Computed values

Formula  Space group  System  Theory  Remark  Result  experiment
ZrCl₄  I-42m  -  r2SCAN+D3(BJ)  -  V/N 31.4 A^3/atom  ZrCl4 (P2/c): volume 27.82 Å³/atom (diffraction)
MgCdZn₂Te₃S  Cm  -  PBEsol  doubtful  average high-frequency dielectric constant 7.652; static refractive index n(0) averaged over directions 2.766  -
Al₃AsSb₂  I-4m2  [001] axis strained uniaxially by +1.5%  r²SCAN  -  avg. transverse strain ε_T -0.468 %  -
Sc₆Zn₂CO  Fm-3m  -  HSEsol  -  Debye characteristic temperature from elastic data 588.3 K  -
SrIrIn2  Cmcm  -  r²SCAN  -  a-axis length 4.388 Å; unit-cell parameter b 11.08 Å; unit cell dimension c 7.987 Å; mass per unit volume 8.714 g cm⁻³; average nearest-neighbour interatomic distance 2.857 Å; Ir–neighbour distance averaged over the 9 closest atoms 2.931 Å  a = 4.348, b = 11.026, c = 7.986 Å (powder, X-ray diffraction, on the paper's own axes)
LiInAs  P-3m1  -  PBEsol+D3(BJ)  -  V/N 21.9 A^3/atom  -
WVPd₄  P4/mmm  -  HISS  -  density of states N(E) averaged over approximately E_F ± 0.2 eV 0.632 states/eV per atom  -
Sc₂Se₃  Pnma  -  r2SCAN+rVV10  without LO-TO splitting  highest optical phonon frequency at Γ 278 cm^-1  -
SnSi₄Ge₂C  Cm  (001) biaxial strain, ε = -4.5%  LDA  -  V/N 17.7 A^3/atom  -
ZnB2O4  C2/c  -  LDA  doubtful: it includes the strain energy of another functional's geometry  heat of formation -2.39 eV/atom  -
Mg3STe2  P-3m1  +2% biaxial strain in the (10-10) plane, other dimensions held  PBEsol  without LO-TO splitting  highest optical phonon frequency at Γ 291 cm^-1  -
ScIrGa₂  Cmcm  [010] axis strained uniaxially by -1.5%  vdW-DF2  doubtful: it relaxed to a cell whose proportions differ from the given one's by over 8%  density of states N(E) averaged over approximately E_F ± 0.2 eV 0.637 states/eV per atom; strain energy E_s 0.986 meV atom⁻¹; uniaxial stress (tension positive) -1.153 GPa  -
r-BN  R3m  at 1 GPa  GFN1-xTB (tight binding)  -  V/N 8.7 A^3/atom  BN (F-43m) at ambient pressure: volume 5.91 Å³/atom (diffraction)
MgLaAg₂Zn₂  P-3m1  -  r²SCAN  -  frequency of the lowest Γ-point optical mode (negative values denote imaginary frequencies) 53.13 cm^-1  -
SrCO₃  R3m  [0001] axis strained uniaxially by -0.75%  HSE06  -  calculated energy gap 6.30 eV  -
Ba₂Cd₂In  Immm  -  PBEsol  -  room-temperature resistivity 90.2 uOhm cm  -
HgGaAsTe  Cm  -  r²SCAN  -  mass per unit volume 6.882 g cm⁻³; average nearest-neighbour interatomic distance 2.576 Å; As–neighbour distance averaged over the 4 closest atoms 2.551 Å  -
rock-salt MgO  -  -  HSE06  -  calculated energy gap 6.54 eV  band gap 7.7 eV (direct, optical)
InGa₂AlAs₄  I-4  -  PBEsol  -  V/N 24.0 A^3/atom  -
NbMo₂Al₉  Fmmm  -  SCAN  -  heat of formation -0.36 eV/atom  -
Cu₂HgSiSeS₂Te  Cm  -1.5% strain along [100], no Poisson relaxation  SevenNet-l3i5 (machine-learned potential)  without LO-TO splitting  highest optical phonon frequency at Γ 450 cm^-1  -
In₂AsN  P4/mmm  -  optB88-vdW  -  V/N 19.3 A^3/atom  -
Ti₆GaAs₂  P-62m  -  HSE06  -  elastic constant C33 182.0 GPa; elastic constant C44 94.56 GPa; Poisson's ratio (Voigt–Reuss–Hill average) 0.266; v_L (polycrystal) 6.587 km s⁻¹; polycrystalline transverse sound velocity 3.721 km s⁻¹; Debye characteristic temperature from elastic data 489.4 K  -
Ca₃GaO  Pm-3m  -  r2SCAN+rVV10  -  density of states N(E) averaged over approximately E_F ± 0.2 eV 0.673 states/eV per atom  -
ZnHgSe2  P3m1  on the lattice of CdHgSe2  r²SCAN  without LO-TO splitting  highest optical phonon frequency at Γ 192 cm^-1  -
CoFCl  P21/m  -  r2SCAN+rVV10  -  maximum site-projected spin moment 2.632 μ_B  -
Bi3SbS3Te3  Pm  -  r2SCAN+D3(BJ)  -  V/N 30.0 A^3/atom  -
Ga3SbNAs3  Pmm2  on the lattice of Ga3AlNAs3  r2SCAN+SOC  -  density of states N(E) averaged over approximately E_F ± 0.2 eV 0.392 states/eV per atom  -
MgPt₂Zn  P4/mmm  -  r²SCAN  -  room-temperature resistivity 4.0 uOhm cm  -
Ca3AlGa2Si2TaO14  C2  -  PBEsol  -  Hill shear modulus 38.74 GPa; Hill-averaged Young's modulus 103.8 GPa; highest Γ-point phonon frequency of the simulation cell 974.8 cm^-1; mixing enthalpy with respect to P321 Ca₃Ga₃Si₂TaO₁₄ and P321 Ca₃Al₃Si₂TaO₁₄ 0.383 meV atom⁻¹; Poisson's ratio (Voigt–Reuss–Hill average) 0.340; v_L (polycrystal) 5.977 km s⁻¹  -
fcc Ag  -  [111] axis strained uniaxially by -0.8%  r²SCAN  -  density of states N(E) averaged over approximately E_F ± 0.2 eV 0.257 states/eV per atom; average Fermi velocity 14.75 10⁵ m/s; Drude ħω_p (rms average over x, y and z) 9.333 eV; in-plane Drude plasma frequency 9.316 eV; intraband plasma energy for polarisation parallel to the c axis 9.367 eV; direction-averaged ρλ 8.527 10⁻¹⁶ Ω m²  unstrained Ag (Fm-3m): plasma energy 8.81 eV, plasma energy 9.1 eV (300 K, infrared Drude fit), plasma energy 9.01 eV (from infrared optical properties)
Al6PAs5  P-4m2  at 2 GPa  HSE06  -  calculated E_g (direct) 2.076 eV  -